MnPt5 in Cmmm
functional: HSE06
net magnetic moment: 0.99 μB/atom

Ba4P2IBr in P2/m
functional: PBEsol+SOC
lowest optical phonon at the zone centre (negative if imaginary): 46.74 cm⁻¹

beta-InCl in Cmcm
functional: PBEsol
lowest optical phonon at the zone centre (negative if imaginary): 24.33 cm⁻¹

Ta2W3Ti2 in R-3m
functional: EAM (force field)
shear modulus (Hill average): 89.08 GPa
Young's modulus (Hill average): 233.2 GPa
elastic constant C11: 340.4 GPa
elastic constant C12: 146.5 GPa
elastic constant C13: 125.9 GPa
elastic constant C33: 353.8 GPa

SrAuSF in P4/nmm
functional: BEEF-vdW
hole mass (harmonic mean over directions): 0.809 m_e

RhCu5 in Cmmm, +5.4% shear strain between [100] and [001]
functional: OFR2
theoretical band gap: 0.00 eV

Al4N2PAs in P3m1
functional: r²SCAN
theoretical band gap: 0.00 eV

ZnHfF6 in R-3
functional: PBEsol
theoretical smallest direct gap: 6.793 eV

CsNdO2 in R-3m, at 8 GPa
functional: r²SCAN
lowest optical phonon at the zone centre (negative if imaginary): 58.47 cm⁻¹

Cl in Cmce, at 8 GPa
functional: r²SCAN+D3(BJ)
volume: 19.6 Å³/atom
experiment: Cl (Cmce) at ambient pressure: volume = 28.35 Å³/atom (100 K, diffraction)

NiAuPb2 in P-3m1
functional: PET-OMat-S (machine-learned potential)
remark: without LO-TO splitting
highest zone-center phonon frequency: 187 cm-1

Rb2CsKAg4Se4 in C2/m, on the lattice of Rb2CsKAg4Te4
functional: HSE06
theoretical band gap: 0.93 eV

Cs5AgI4 in I4/mmm
functional: PET-MAD-S 1.6 (machine-learned potential)
remark: without LO-TO splitting
highest zone-center phonon frequency: 70 cm-1

ZrTiZn in I4mm
functional: r²SCAN
volume: 18.2 Å³/atom

digallium pentatelluride in I4/m, +1.2% shear strain between [001] and [110]
functional: r²SCAN
theoretical band gap: 1.30 eV
experiment: Ga2Te5 (I4/m): smallest direct gap = 1.36 eV (film, optical absorption corrected for scattering)

LiHfPdAl in F-43m
functional: vdW-DF-cx
theoretical smallest direct gap: 1.217 eV

Cs4Cu3Ag in Pmm2, +2% biaxial strain in the (001) plane
functional: r²SCAN
lowest optical phonon at the zone centre (negative if imaginary): 13.25 cm⁻¹

Hf3NbC4 in Pm-3m
functional: LAK
volume: 12.4 Å³/atom

α-quartz germanium oxide in P3_121, -1.5% biaxial strain in the (0001) plane
functional: PET-OMAD-S (machine-learned potential)
lowest optical phonon at the zone centre (negative if imaginary): 118.7 cm⁻¹

Ag3PO4 in P-3m1
functional: HISS+SOC
theoretical smallest direct gap: 2.800 eV

Ti2SiGe3 in Amm2
functional: PBEsol
volume: 15.3 Å³/atom

FeCo3Mn4 in Im-3m
functional: MEAM (force field)
remark: without LO-TO splitting
highest zone-center phonon frequency: 267 cm-1

LaAl2Si2 in P-3m1, +3% biaxial strain in the (0001) plane
functional: PET-MAD-S 1.6 (machine-learned potential)
remark: without LO-TO splitting
highest zone-center phonon frequency: 326 cm-1

V2Pd in Fmmm
functional: HSE06
lowest optical phonon at the zone centre (negative if imaginary): 55.43 cm⁻¹